Calculated properties

AlPtNi (space group Pnma) by TM (remark: doubtful: it includes the strain energy of another functional's geometry) => mixing energy relative to Ni₂Al and Pt₂Al in the Pnma structure -38.37 meV atom⁻¹
SnTi₂ (space group I4/mmm) by LDA => N(E) within ~0.4 eV of EF 1.049 states/eV per atom
InSc₂Y₃N₆ (space group C2/m), (100) face, film 10.0 angstroms in thickness by r2SCAN => surface energy 2.5 J m-2
Al₂InIr₃ (space group P4/mmm), (110) face, film 10.5 angstroms in thickness by HSE06 => calculated energy gap 0.0 eV
HfMnIr2 (space group Fm-3m), Ru substituting for Ir, 1 in 16 by r2SCAN => substitution energy 0.3 eV
SnBeSb₂ (space group I4̄2d) by PBEsol => formation energy from the elements 0.0 eV per atom
Ga₃AuPd₄Sr₂ (space group P4̄m2) by WC (remark: doubtful: it includes the strain energy of another functional's geometry) => formation energy from the elements -0.7 eV per atom
Pd₂CoTi₃ (space group P4/mmm), neutral V_Pd, 24-atom cell, μi = μi(pure element) by r2SCAN (remark: doubtful: it relaxed to a cell whose proportions differ from the given one's by over 8%) => formation energy 2.5 eV
reidite (zirconium(IV) silicate), Ir_Zr, on 1 of 8 sublattice sites by HSE06 (remark: doubtful) => calculated maximum gap around the Fermi energy 1.986 eV [measured: undoped ZrSiO4 (I41/amd): band gap = 7.1 eV (estimate from synchrotron-excited luminescence spectra)]
Co₆W₇ (space group R3̄m), (101̄1) face, film 12.2 angstroms in thickness by PBEsol => calculated energy gap 0.0 eV
ordered Hf₀.₅Ti₀.₅NiSi₄ (space group P1) by r2SCAN => lattice parameter along the a axis 3.602 Å, unit-cell edge length b 7.043 Å, c lattice constant 7.285 Å
InAgMg₂Se₄ (space group Cm), (010) face, film 4.3 angstroms in thickness by HISS => electron affinity (EA) 3.5 eV